First-principles data

crystal	symmetry	system	measured	theory	remark	result
PbMg<sub>3</sub>SeTe<sub>3</sub>	Pmm2, no. 25	-	-	hybrid DFT (HSE06)	-	electron effective mass m* 0.46 m0
Mg<sub>3</sub>Sc<sub>4</sub>Al	P4/mmm, no. 123	-	-	DFT (r2SCAN)	-	intrinsic resistivity at 300 K 40 micro-ohm cm
YMgLaAg	F-43m, no. 216	-	-	r²SCAN+rVV10	-	D(E) averaged from about 0.2 eV below to about 0.2 eV above E<sub>F</sub> 1.077 states/eV per atom; mean Fermi velocity ⟨v<sub>F</sub>⟩ 2.843 10⁵ m/s
NbNi2	Cmcm	-	-	DFT (r2SCAN)	-	electron-phonon coupling parameter 0.366; electron mean free path λ (300 K) 6.886 nm
ordered K<sub>2</sub>Se<sub>0.5</sub>S<sub>2.5</sub>	Cm, no. 8	-	-	TM	-	formation energy from the elements -0.9 eV atom⁻¹
ReMoSSe<sub>3</sub>	P3m1, no. 156	-	-	LAK	-	D(E) averaged from about 0.2 eV below to about 0.2 eV above E<sub>F</sub> 0.561 states/eV per atom
La<sub>2</sub>FeZnO<sub>6</sub>	R-3, no. 148	external pressure of 5 GPa	-	DFT-PBEsol	without LO-TO splitting	highest-frequency Γ mode without LO–TO splitting 713 1/cm
Cu<sub>4</sub>ZrS<sub>4</sub>	I-42m, no. 121	(110) in-plane biaxial strain of +1.6%	-	DFT-PBEsol	-	volume per atom 18 A^3/atom
In<sub>3</sub>Ga<sub>2</sub>AlP<sub>2</sub>As<sub>4</sub>	P1, no. 1	-	-	DFT (LDA)	-	formation energy from the elements -0.3 eV atom⁻¹
CaPd<sub>3</sub>B	P4mm, no. 99	shear strain of +3% between the [001] and [110] directions	-	DFT (r2SCAN)	without LO-TO splitting	highest-frequency Γ mode without LO–TO splitting 523 1/cm
GaB<sub>2</sub>Sb<sub>3</sub>	Imm2, no. 44	-	-	DFT-PBEsol	-	formation energy from the elements 0.3 eV atom⁻¹
lead metaniobate (PbNb<sub>2</sub>O<sub>6</sub>)	C2/m, no. 12	(001) in-plane biaxial strain of +3%	unstrained PbNb2O6 (R3m): volume 13.62 Å³/atom (diffraction)	MACE-MPA-0 (machine-learned potential)	-	volume per atom 16 A^3/atom
wurtzite beryllium telluride	-	(0001) in-plane biaxial strain of -1.2%	-	PET-MAD-S 1.6 (machine-learned potential)	-	volume per atom 22 A^3/atom
NbRhCo<sub>4</sub>	F-43m, no. 216	-	-	PBEsol+SOC	-	computed band gap E<sub>g</sub> 0.0 eV
ScSnO2	R-3m	on the lattice of InSnO2	-	rSCAN	-	computed band gap E<sub>g</sub> 0.0 eV
YTeBr	Pmmn, no. 59	+2% biaxial strain in (001), no Poisson relaxation	-	HSE06+D3	without LO-TO splitting	highest-frequency Γ mode without LO–TO splitting 193 1/cm
VNbCN	I41md	-	-	PBEsol+DMFT	-	max. long-lived d moment (PM state) 0.576 μB; largest instantaneous d-shell moment m<sub>inst</sub> 1.851 μB; mass enhancement factor 1.578
rock-salt HfN	Fm-3m	+1.6% uniaxial strain along [111]	unstrained HfN (Fm-3m): band gap 0 eV (a metal, no gap)	DFT (r2SCAN)	-	computed band gap E<sub>g</sub> 0.0 eV
Pb₂Mn₂Y	I4/mmm, tetragonal	-	-	PET-OMat-S (machine-learned potential)	not the ground state	polycrystalline shear modulus in the Voigt-Reuss-Hill approximation 22.41 GPa; E<sub>Hill</sub> 58.08 GPa; c<sub>11</sub> 66.86 GPa; c<sub>12</sub> 43.50 GPa; c<sub>13</sub> 30.62 GPa; c<sub>33</sub> 84.26 GPa
NiTe	R-3m	+1% uniaxial strain along [1-100]	-	DFT (r2SCAN)	-	computed band gap E<sub>g</sub> 0.0 eV
Na2Ga2Se3Te	C2	-	-	SCAN0	-	computed smallest valence-to-conduction band gap at the same k-point 3.538 eV
Sc<sub>6</sub>InN<sub>7</sub>	I4/mmm, no. 139	-	-	hybrid DFT (HSE06)	-	computed smallest valence-to-conduction band gap at the same k-point 1.094 eV
Co3Ni	Pm-3m	at 4.5 GPa	-	revTPSS	-	D(E) averaged from about 0.2 eV below to about 0.2 eV above E<sub>F</sub> 0.995 states/eV per atom; mean Fermi velocity ⟨v<sub>F</sub>⟩ 3.132 10⁵ m/s; degree of spin polarisation around E<sub>F</sub> -70.77 %; highest spin moment of any atom 1.673 μB
YInCO	R-3m, no. 166	-	-	DFT (r2SCAN)	doubtful	average high-frequency dielectric constant 7.989; static refractive index n(0) averaged over directions 2.826